First-principles data

formula, symmetry, case, functional, remark, result, experiment
HfPt₆Ag, "P4/mmm, #123", "neutral V_Hf defect, cell size N_atoms = 32", AM05, -, density of states N(E) averaged over approximately EF ± 0.4 eV 0.876 states/eV per atom, -
ZnCrAlS₄, "Imma, #74", "Si_Al defect, on 1 of 4 sublattice sites", PBEsol+DMFT, -, maximum long-time d-shell magnetic moment in the paramagnetic phase 3.213 Bohr magnetons; max. d-shell μ_inst 3.413 Bohr magnetons, -
LaTa₄O₁₂, "Im3̄m, #229", "Nb_Ta defect, on 1 of 8 sublattice sites", vdW-DF-C09, -, density of states N(E) averaged over approximately EF ± 0.4 eV 0.366 states/eV per atom, -
ordered Ta₀.₃₇₅Nb₀.₆₂₅, "Im3̄m, #229", -, PET-OMat-S (machine-learned potential), -, B0 174 GPa, -
Al₅NAs₄ (010) surface, "Cm, #8", 5.8-Å-thick slab, HSE06, -, calculated smallest direct gap 1.197 eV, -
Cs2WBr6, Fm-3m, "(111) surface, 12.2 Å film", LDA+SOC, -, workfunction 4.35 eV, -
Y₂VIr₃, "R3̄m, #166", "Ta_V defect, on 1 of 4 sublattice sites", HSE06, -, density of states N(E) averaged over approximately EF ± 0.4 eV 0.433 states/eV per atom, -
SrNi₂V₂O₈, "R3̄, #148", "neutral v_Ni defect, cell size N_atoms = 52", r²SCAN, -, net spin magnetization integrated over the cell 0.000 Bohr magnetons; maximum site-projected spin moment 1.650 Bohr magnetons, -
Sn2Ni4SeS5, Cm, -, rev-vdW-DF2, -, density of states N(E) averaged over approximately EF ± 0.4 eV 0.556 states/eV per atom, -
ordered Ta₀.₂₅Nb₀.₇₅PtSi, "Pm, #6", -, PET-OMat-S (machine-learned potential), -, volume per atom 15.4 Å³ per atom, -
Cd₂GeAs₄, "Pnma, #62", "Ga_Ge defect, on 1 of 4 sublattice sites", LDA, doubtful: it includes the strain energy of another functional's geometry, energy of substitution -0.13 eV, -
ilmenite-type CuVO3, R-3, -, HSE06, -, formation enthalpy -1.78 eV/atom, -
CaPbSn2O6, Amm2, "neutral Pb-on-Sn antisite, 30-atom cell", r²SCAN, -, calculated widest gap in the density of states around EF 1.852 eV; calculated E_LUMO − E_HOMO 1.852 eV, -
PbCd₅Se₆, "R3, #146", "As_Se defect (site 2 of 4), on 1 of 24 sublattice sites", r²SCAN, -, energy of substitution 1.83 eV, -
CoCu8, I4/mmm, -, HSE06, -, calculated band gap Eg 0.00 eV, -
Pt₂AuZn₇ (112̄0) surface, "P3m1, #156", 4.3-Å-thick slab, HSE06, doubtful, density of states N(E) averaged over approximately EF ± 0.2 eV 0.288 states/eV per atom, -
Sr2Pd4GeAs3, P-4m2, "neutral As vacancy (4-fold site), 30-atom cell, from the pure elements", r²SCAN, -, formation energy 1.34 eV, -
ScHfSn, -, "slab model of the (100) surface, approximately 8 Å in thickness, {110}-oriented in the parent tetragonal frame, zirconium in place of the outermost scandium", PBEsol, -, workfunction 3.92 eV, -
SrNi₂As₂O₈, "R3̄, #148", "Cl_O defect (4-fold site), on 1 of 32 sublattice sites", r²SCAN, -, net spin magnetization integrated over the cell 15 Bohr magnetons; maximum site-projected spin moment 1.691 Bohr magnetons, -
TiTaMoRh (110) surface, "F4̄3m, #216", 8.8-Å-thick slab, optB88-vdW, -, calculated band gap Eg 0.00 eV, -
Zr2Ta3Ge4, P21/c, "(010) surface, 6.9 Å film", HSEsol, -, calculated band gap Eg 0.00 eV, -
Nb₃TiC₂Ge₂, "P3m1, #156", "Zr_Ti defect, on 1 of 4 sublattice sites", r2SCAN+SOC, -, density of states N(E) averaged over approximately EF ± 0.4 eV 0.440 states/eV per atom, -
Cu₂C₃S₃, "P1̄, #2", "Bi_Cu defect (site 1 of 3), 25% Bi substitution", r²SCAN, -, density of states N(E) averaged over approximately EF ± 0.4 eV 0.239 states/eV per atom, -
RhCoPd₂As₂, "P4̄m2, #115", -, WC, -, density of states N(E) averaged over approximately EF ± 0.4 eV 0.269 states/eV per atom, -
Cs₂AuBi, "Cmcm, #63", "P_Bi defect, on 1 of 8 sublattice sites", r²SCAN, -, energy of substitution -0.02 eV, -
ordered Ga₀.₈Al₀.₂P₀.₈Sb₀.₂, "Cm, #8", -, r²SCAN, -, volume per atom 21.8 Å³ per atom, -
Ti₂Pd₂Sn (101̄1) surface, "R3̄m, #166", 7.4-Å-thick slab, r²SCAN, -, density of states N(E) averaged over approximately EF ± 0.2 eV 0.665 states/eV per atom; spin polarization ratio near the Fermi energy 14.80 %; maximum site-projected spin moment 1.150 Bohr magnetons, -
Al₃BN₂P₂, "P3m1, #156", "neutral B_Al defect (site 2 of 3), cell size N_atoms = 32", r2SCAN-L, -, density of states N(E) averaged over approximately EF ± 0.4 eV 0.073 states/eV per atom, -
NiB, "I4₁/amd, #141", -, MACE-MPA-0 (machine-learned potential), -, volume per atom 7.9 Å³ per atom, NiB (Cmcm): volume = 8.02 Å³/atom (diffraction)
IrRh₄Al₅ (101) surface, "P4/mmm, #123", 11.7-Å-thick slab, r²SCAN, -, average distance from each atom to its closest neighbor 2.497 Å; separation of the film's two opposite outermost atomic planes 10.92 Å; separation of the closest pair of atoms 2.429 Å, -
CrP₄, -, "slab model of the (001) surface, roughly 11 Å in thickness, outermost P sites occupied by Sb", PBEsol, -, average distance from each atom to its closest neighbor 2.268 Å; vertical distance between the top and bottom atoms 10.20 Å; nearest-neighbour distance from a substitution site to the rest of the slab 2.554 Å, -
BeZnSeTe, Pmm2, "neutral Te vacancy, 32-atom cell, from the pure elements", r²SCAN, -, formation energy 2.90 eV, -